DFT results

Within DFT (PBE), orthorhombic MnSO4 (manganese sulphate) (#63) is found to have a mean atomic volume of 13 Å³ per atom. In the lab, it shows a volume of 12.09 Å³/atom (diffraction). hexagonal close-packed zinc metal was studied in PET-OMAD-S (machine-learned potential), where its mean atomic volume equals 14 Å³ per atom. In experiments on Zn (P63/mmc), the volume is 15.21 Å³/atom (diffraction). trigonal NaAg3C2O6 (#164) was studied in DFT (PBE), where its mean atomic volume equals 14 Å³ per atom. Within DFT (PBE), orthorhombic ordered Hf0.5Ti0.5Si2 (#22) is found to have a mean atomic volume of 15 Å³ per atom. D022 titanium trialuminide (#139) was studied in PET-OMAD-S (machine-learned potential), where its mean atomic volume equals 16 Å³ per atom. defect chalcopyrite cadmium selenogallate was studied in DFT (PBE), where its mean atomic volume equals 27 Å³ per atom. In the lab, it shows a volume of 25.28 Å³/atom (diffraction). Within PET-OMat-S+D3(BJ) (machine-learned potential), 1T-HfS2 (P-3m1) is found to have a mean atomic volume of 21 Å³ per atom. Within DFT (PBEsol), orthorhombic Si2CGe (#31) is found to have a mean atomic volume of 15 Å³ per atom.